Task: estimate the GGA-PBE result for MnVB4 (#47) (biaxially strained by +2.4% in the (100) plane).
Answer: longest Mn–neighbour distance in the first coordination sphere 2.336 Å and out-of-plane strain normal to (100) -0.863 %

Task: estimate the GGA-PBEsol result for La2CoSnO6 (P4/mmm) (at 6 GPa) (remark: doubtful).
Answer: largest local spin magnetic moment μ_spin 0.514 Bohr magnetons

Experimentally, Cu2S (P43212) has a volume of 15.02 Å³/atom (diffraction).
Task: estimate the AM05 result for cubic Cu2S.
Answer: atomic volume 13.8 Å³/atom

Q: What does GGA-PBEsol give for Pb2TiSnO6 (P4/mmm) (remark: doubtful)?
A: The CBM effective mass is 0.71 m_e.

Task: estimate the GGA-PBE result for PbSi3C2Ge2 (#35) (under uniaxial strain of -1% in the [001] direction).
Answer: computed Eg 0.00 eV

Q: What does GGA-PBEsol give for CuCo (#10)?
A: The lattice parameter a is 4.389 Å, the b lattice parameter is 2.445 Å, the c is 6.072 Å, the crystal density is 9.364 g/cc, the average nearest-neighbor distance ⟨dNN⟩ is 2.424 Å and the β angle of the conventional unit cell is 90.44 degrees.

Task: estimate the r²SCAN result for cubic Laves phase PbAu2 (biaxially strained by -0.8% in the (001) plane) (remark: doubtful: the k-mesh, or the interpolation on it, may be too coarse; without LO-TO splitting).
Answer: highest Γ-point phonon frequency 177 cm⁻¹

Q: What does GGA-PBE give for IrCo2 (#139) (remark: not the ground state)?
A: The computed Eg is 0.00 eV.